{"compound": "Tl2Ba2CuO6", "space_group": "I4/mmm", "method": "PBE", "cell length a [Å]": 3.904, "lattice constant c [Å]": 23.80, "ρ [g/cm3]": 7.719, "avg. NN distance r_NN [Å]": 2.144, "minimum distance from O to its nearest neighbors [Å]": 1.952, "distance from oxygen to the furthest atom in its first coordination sphere [Å]": 2.072, "measured": "a = 3.866, c = 23.239 Å (O6+delta), density 8.06 g/cm³"}
{"compound": "Sr2In2O5", "space_group": "Ima2", "system": "on the lattice of Ba2In2O5", "method": "r²SCAN", "avg. NN distance r_NN [Å]": 2.213, "average distance from the Sr site to its 7 nearest neighbors [Å]": 2.742}
{"compound": "Si4Ge3Sn", "space_group": "Pmm2", "method": "LAK", "volume per atom [Å³/atom]": 23.5}
{"compound": "MnFe2Ni5", "space_group": "C222", "system": "+3% biaxial strain in the (001) plane", "method": "PBEsol", "distance from manganese to the furthest atom in its first coordination sphere [Å]": 2.588, "ε_⊥ (normal to the (001) plane) [%]": -1.741}
{"compound": "BaSrTi2O6", "space_group": "Amm2", "method": "LDA", "calculated minimum direct band gap [eV]": 2.128, "measured": "BaSrTi2O6 (alloy, Pm-3m): smallest direct gap 3.96 eV (film, optical transmittance)"}
{"compound": "Ba2HgGa2O6", "space_group": "R-3m", "method": "PBEsol", "volume per atom [Å³/atom]": 16.9}
{"compound": "ScTaO4", "space_group": "Cmc21", "method": "SevenNet-l3i5 (machine-learned potential)", "volume per atom [Å³/atom]": 13.1}
{"compound": "antifluorite Rb2S", "space_group": "Fm-3m", "system": "at 6 GPa", "method": "PET-MAD-S 1.6 (machine-learned potential)", "volume per atom [Å³/atom]": 31.5, "measured": "Rb2S (Fm-3m) at ambient pressure: volume 37.31 Å³/atom (diffraction)"}
{"compound": "Hf5S6Se4", "space_group": "P-3m1", "system": "P-3m1 order with 40% unlike pairs", "method": "LDA", "remark": "doubtful: it includes the strain energy of another functional's geometry", "energy relative to the P3m1 ordering [meV per atom]": -2.263}
{"compound": "NiMn", "space_group": "P4/mmm", "system": "+0.75% uniaxial strain along [001]", "method": "PBEsol", "highest spin magnetic moment among all atomic sites [Bohr magnetons]": 2.676, "total energy per atom referenced to zero strain [meV per atom]": 0.322, "uniaxial stress (tension positive) [GPa]": 1.484}
{"compound": "HfZrO4", "space_group": "Pc", "system": "at 16 GPa", "method": "PBE", "remark": "doubtful", "hole conductivity effective mass (directional harmonic mean) [mₑ]": 1.457}
{"compound": "Pb3Ge2Si", "space_group": "P3m1", "system": "at 1.5 GPa", "method": "PBE", "cell length a [Å]": 4.460, "lattice constant c [Å]": 10.95, "ρ [g/cm3]": 6.999, "avg. NN distance r_NN [Å]": 2.722, "minimum distance from Ge to its nearest neighbors [Å]": 2.741, "distance from germanium to the furthest atom in its first coordination sphere [Å]": 2.758}
{"compound": "Hf3ZrO8", "space_group": "P-4m2", "system": "+2.4% biaxial strain in the (001) plane", "method": "PBE", "total energy per atom referenced to zero strain [meV per atom]": 21.35, "mean in-plane stress (negative in compression) [GPa]": 12.45}
{"compound": "Ga4Sb3Bi", "space_group": "P-43m", "system": "+1.6% biaxial strain in the (001) plane", "method": "LDA", "calculated VBM–CBM gap [eV]": 0.00}
{"compound": "KBi2", "space_group": "Fd-3m", "method": "WC", "volume per atom [Å³/atom]": 35.0}
{"compound": "Pd2SiGe", "space_group": "P21", "system": "-2% uniaxial strain along [010]", "method": "PBE", "mean density of states in a window of roughly ±0.2 eV centred on E_F [states/eV per atom]": 0.302, "total energy per atom referenced to zero strain [meV per atom]": 2.562, "uniaxial stress (tension positive) [GPa]": -2.701}
{"compound": "rhombohedral CsGeBr3", "space_group": "R3m", "method": "PET-OMAD-S (machine-learned potential)", "volume per atom [Å³/atom]": 33.5}
{"compound": "Pb2ZrSnO6", "space_group": "Cm", "method": "PBEsol", "hole conductivity effective mass (directional harmonic mean) [mₑ]": 0.658}
{"compound": "ScInAl2O6", "space_group": "R3", "method": "PBE", "hole conductivity effective mass (directional harmonic mean) [mₑ]": 2.140}
{"compound": "SiGe5N8", "space_group": "I-4", "system": "-1% biaxial strain in the (001) plane", "method": "r²SCAN", "electron effective mass [mₑ]": 0.25}
{"compound": "PtPdCl8", "space_group": "Imm2", "method": "PET-MAD-S 1.6 (machine-learned potential)", "heat of formation [eV per atom]": -0.46}
{"compound": "YAlO3", "space_group": "R3m", "method": "PBE", "softest optical mode frequency at q = 0 (negative if unstable) [cm^-1]": 194.0}
{"compound": "TiN", "method": "revPBE", "mean density of states in a window of roughly ±0.2 eV centred on E_F [states/eV per atom]": 0.409, "mean magnitude of the group velocity on the Fermi surface [10⁵ m/s]": 7.220}
{"compound": "SnGe5", "space_group": "P21", "method": "PET-MAD-S 1.6 (machine-learned potential)", "volume per atom [Å³/atom]": 22.5}